First-principles data

According to revTPSS, BiVN₂F₂ (space group No. 65) (shear strain of +6.75% between the [001] and [100] directions) has a N(E) within ~0.2 eV of E_F of 0.251 states/eV per atom, a spin polarisation of the electronic states near the Fermi level of -8.13 % and a max. atomic spin moment m_s of 1.187 μB.

At the PET-OMat-S (machine-learned potential) level, an ultrathin sheet of BiSb₃Te₆ (isotropic in-plane strain of +0.5%) shows a strain energy of 0.337 meV atom⁻¹ and a mean in-plane stress (σ_xx + σ_yy)/2 (negative in compression) of 0.321 N/m.

Experiment gives GaN (F-43m) a Young's modulus of 293 GPa (film, Berkovich nanoindentation), a C12 of 149 GPa (film, 515 nm, 295 K, surface Brillouin scattering) and a C44 of 157.7 GPa (film, 515 nm, 295 K, surface Brillouin scattering). Experiment gives GaN (F-43m) at ambient pressure a C11 of 285 GPa (4.7 K, picosecond acoustics). Experiment gives GaN (P63mc) at ambient pressure a shear modulus of 120 GPa (isotropic average). At the GFN1-xTB (tight binding) level, zinc-blende GaN (under 4 GPa pressure) shows a polycrystalline shear modulus in the Voigt-Reuss-Hill approximation of 55.95 GPa, a Hill Young's modulus E_H of 144.5 GPa, a C11 of 165.1 GPa, a C12 of 90.56 GPa and a C44 of 73.49 GPa.

According to r²SCAN+SOC, Sn₅Ge₄Si (space group No. 160) (remark: doubtful: it includes the strain energy of another functional's geometry) has a formation enthalpy of 0.09 eV/atom.

At the PBE level, GaAlPSb (space group R3m) shows a N(E) within ~0.2 eV of E_F of 0.030 states/eV per atom.

According to rSCAN, PtSe₂ (space group No. 164) (fixed PtS₂ cell) has a N(E) within ~0.2 eV of E_F of 0.245 states/eV per atom.

According to PBEsol, an ultrathin sheet of Mo₂ZrSe₆ has an average distance from each atom to its closest neighbor of 2.559 Å, a thickness t measured between outermost atomic centres of 3.593 Å, an a of 3.385 Å, a unit-cell parameter b of 17.88 Å and an average nearest-neighbor distance at the 6-coordinate Mo site of 2.571 Å.

According to PBEsol, Mg₃ZnO₄ (space group No. 25) (ε_biax = +1.5% in the (010) plane) has a maximum first-shell O–neighbour separation r_max of 2.093 Å and an out-of-plane strain ε_⊥ for the (010) orientation of -1.066 %.

At the PBEsol level, TiVO4 (space group R-3m) (on the lattice of TiZrO4) shows a magnetization M of 0.17 μB/atom.

At the SCAN level, Al3InP4 (space group P-43m) shows an atomic volume of 21.6 Å^3/atom.

As measured, unstrained InAs (F-43m) has a band gap of 0.41 eV (12 K, photoluminescence). According to PBEsol, InAs (-4.5% biaxial strain in (001), no Poisson relaxation) has a theoretical bandgap of 0.00 eV.

When Fe (Im-3m) is measured, the saturation moment per atom is 2.221 μB. According to PBEsol, bcc Fe has a magnetization M of 2.13 μB/atom.

In experiments on Pt0.5Ni0.5 (alloy, disordered fcc, Fm-3m), the band gap is 0 eV (a metal, no gap). At the revPBE level, NiPt (space group No. 166) shows a theoretical bandgap of 0.00 eV.

According to MACE-MPA-0 (machine-learned potential), Ga₂In₃N₄As (space group No. 44) has a softest optical mode frequency at q = 0 (negative if unstable) of 32.33 cm⁻¹.

According to PBE, A7 Sb (ε_biax = -3% in the (101̄0) plane) has a strain energy of 10.57 meV atom⁻¹ and a mean biaxial stress (tension positive) of -1.936 GPa.

According to PBEsol, Mg2HfSiO6 (space group R3) has a K_0 of 162 GPa.

At the PBE+D3(BJ) level, Hf₂TiSe₆ (space group No. 164) (+2.4% biaxial strain in (112̄0), no Poisson relaxation) shows a strain energy of 6.511 meV atom⁻¹ and a mean biaxial stress (tension positive) of 1.901 GPa.

According to PBE+D3(BJ), Sb₂Te₃ (space group No. 166) (ε_biax = +2% in the (0001) plane) has a softest optical mode frequency at q = 0 (negative if unstable) of 51.81 cm⁻¹.

According to PBE, ScInGaAlN₄ (space group No. 6) has an atomic volume of 13.1 Å^3/atom.

According to LDA, 2H-WSe₂ (ε_biax = +1% in the (0001) plane) has a strain energy of 2.713 meV atom⁻¹ and a mean biaxial stress (tension positive) of 2.388 GPa.

According to SevenNet-0 (machine-learned potential), Be2SeS (space group P-4m2) has a formation enthalpy of -0.93 eV/atom.

At the PET-OMat-S (machine-learned potential) level, AlSbSeTe₂ (space group No. 160) (remark: doubtful: it includes the strain energy of another functional's geometry) shows a formation enthalpy of -0.31 eV/atom.

At the LDA+U level, NiWO4 (space group P2/c) (spins ferromagnetic) shows a magnetization M of 0.33 μB/atom.

At the GFN1-xTB (tight binding) level, InAlP₂ (space group No. 156) shows an atomic volume of 23.8 Å^3/atom.

At the EAM (force field) level, L12 FePd₃ (space group No. 221) shows a longitudinal sound velocity v_l (polycrystalline) of 4.977 km/s, a transverse sound velocity v_t of the polycrystalline aggregate of 2.299 km/s and a Debye temperature Θ_D from the average sound velocity of 319.6 K.

At the PBE level, Sn₄GeSeTe₄ (space group No. 160) shows an atomic volume of 31.2 Å^3/atom.

At the PBEsol level, AuIn₂Sb₂ (space group No. 2) (ε_biax = +0.75% in the (001) plane) shows an atomic volume of 24.8 Å^3/atom.

According to LDA, Cu5NiSn2 (space group Pmm2) has an atomic volume of 13.2 Å^3/atom.

According to PBE, MoZrCrN₃ (space group No. 156) (remark: not the ground state) has a N(E) within ~0.4 eV of E_F of 0.480 states/eV per atom and a max. atomic spin moment m_s of 2.096 μB.

At the PET-OMAD-S (machine-learned potential) level, VWN₂ (space group No. 166) (under 5 GPa pressure) (remark: doubtful: it relaxed to a cell whose proportions differ from the given one's by over 8%) shows an atomic volume of 9.1 Å^3/atom.

According to PBEsol, BaCaTi₂O₆ (space group No. 225) (ε_biax = +1.5% in the (111) plane) has a theoretical bandgap of 1.71 eV.

According to LAK, Ti₂GeSiO₈ (space group No. 12) has an atomic volume of 9.7 Å^3/atom.